DFT results

CeCuGe [P6₃/mmc, #194] | r²SCAN | volume: 21.2 Å³/atom [measured: volume = 21.28 Å³/atom (diffraction)]
D022 VPd3 [I4/mmm], -2% biaxial strain in the (001) plane | HSE06 (remark: doubtful: the run may have ended in a false, metastable or unconverged electronic or spin state) | volume: 14.3 Å³/atom [measured: unstrained VPd3 (I4/mmm): volume = 14.34 Å³/atom (diffraction)]
Rb₂NaRhI₄Br₂ [C2/m, #12], pressure: 1 GPa | PET-OMat-S (machine-learned potential) | volume: 36.4 Å³/atom
RbScSe₂ [R3̄m, #166] | PBEsol | volume: 26.7 Å³/atom
ZnCN2 [R-3m], -1.6% biaxial strain in the (11-20) plane | PET-MAD-S 1.6 (machine-learned potential) | volume: 10.4 Å³/atom [measured: unstrained ZnCN2 (I-42d): volume = 13.16 Å³/atom (293 K, diffraction)]
AlCu [I41/amd] | r²SCAN | volume: 13.2 Å³/atom [measured: AlCu (C2/m): volume = 14.03 Å³/atom (diffraction)]
NaLuO₂ [R3m, #160] | PET-OMAD-S (machine-learned potential) | volume: 13.0 Å³/atom
tellurium trioxide [Pnma, #62] | PBEsol | volume: 12.0 Å³/atom [measured: TeO3 (R-3c): volume = 11.35 Å³/atom (diffraction)]
Ca₄Bi₆O₁₃ [Amm2, #38], pressure: 20 GPa | r²SCAN | volume: 13.6 Å³/atom
CaZrB₄ [P6/mmm, #191] | r²SCAN | volume: 11.2 Å³/atom
titanium disulfide [P4₂/mnm, #136], pressure: 2 GPa | r²SCAN | volume: 19.2 Å³/atom [measured: TiS2 (C2/m) at ambient pressure: volume = 39.12 Å³/atom (diffraction)]
ZrNi₄Zn [F4̄3m, #216] | PBEsol | volume: 12.4 Å³/atom
Zn₆SeTe₅ [R3, #146] | MACE-MPA-0+D3(BJ) (machine-learned potential) | volume: 27.6 Å³/atom
CeAg2Ga [Fm-3m] | r²SCAN | volume: 21.2 Å³/atom
AgTeF6 [Fm-3m] | PBEsol | volume: 19.7 Å³/atom
Cs₂CuAgPo₂ [P4̄m2, #115] | WC | volume: 34.8 Å³/atom
ceria (CeO₂), under biaxial strain of +1% in the (111) plane | HSE06 | volume: 13.2 Å³/atom [measured: unstrained CeO2 (Fm-3m): volume = 13.18 Å³/atom (298 K, diffraction)]
NiCuAl2 [R3m] | PET-OMat-S (machine-learned potential) | volume: 13.4 Å³/atom
Sn₂Si₂Ge [R3m, #160], uniaxial strain ε = -1.6% along [0001] | GFN1-xTB (tight binding) | volume: 26.4 Å³/atom
CaPdSi [P4/nmm] | r²SCAN | volume: 20.4 Å³/atom
GdFClI [R3m, #160] | HSE06+D3(BJ) | volume: 24.2 Å³/atom
Cd₃ZnTe₄ [Amm2, #38] | vdW-DF-C09 | volume: 32.4 Å³/atom
Ga₄Si [I4/m, #87] | HISS | volume: 17.4 Å³/atom
ellisite (Tl₃AsS₃) | PET-OMat-S (machine-learned potential) | volume: 29.2 Å³/atom [measured: volume = 26.41 Å³/atom (diffraction)]